PBEsol gives Rh3Ag2In intermetallic (P4/mmm) an E_form of 0.15 eV/atom.

PBEsol predicts that SiGe (R3m) has an energy relative to the P4322 ordering of 2.332 meV atom⁻¹.

MACE-MPA-0+D3(BJ) (machine-learned potential) gives Rb2SBr4 (I4/mmm) a Hill-averaged shear modulus GH of 7.88 GPa, a polycrystalline Young's modulus (Hill) of 19.60 GPa, an elastic stiffness c11 of 24.81 GPa, an elastic stiffness c12 of 6.60 GPa, an elastic stiffness c13 of 7.53 GPa and an elastic stiffness c33 of 21.79 GPa.

vdW-DF3-opt2 predicts that magnesium cadmium mercury sulfide (MgCd2HgS4) (I-42m) has an E_form of -0.80 eV/atom.

LDA predicts that potassium hexaiodoplatinate (K2PtI6) (P4/mnc) has a calculated energy gap of 0.82 eV. As measured, it has an optical gap of 1.36 eV (powder).

HSE06 predicts that ScTiPbN (P-6m2) has a calculated energy gap of 0.00 eV.

MS0 gives cobalt zirconium nitride (CoZr4N5) (I4/m) (remark: not the ground state) a magnetization M of 0.23 μB per atom.

SevenNet-l3i5+D3(BJ) (machine-learned potential) predicts that C3H3BrN2S3 (P21/m) (remark: doubtful: it relaxed to a cell whose proportions differ from the given one's by over 8%) has an E_form of 0.06 eV/atom.

r2SCAN+SOC gives Hf4TiMo intermetallic (Amm2) (under 4 GPa) a density of states within about 0.2 eV of the Fermi energy of 1.051 states/eV per atom.

PET-OMat-S (machine-learned potential) gives D022 zirconium trialuminide (I4/mmm) an elastic stiffness c44 of 87.34 GPa, a Poisson's ratio (Voigt–Reuss–Hill average) of 0.171, a longitudinal sound velocity vl (polycrystalline) of 7.232 km/s, an aggregate shear-wave velocity VS of 4.556 km/s and a Debye temperature derived from elastic moduli of 574.0 K.

HSE06 predicts that sodium copper vanadium selenide (NaCu2VSe4) (P-42m) (remark: doubtful) has a conduction-band effective mass of 2.77 m₀.

PBEsol predicts that nickel nitride (Ni8N) (Fm-3m) has a volume of 10.0 Å³ per atom.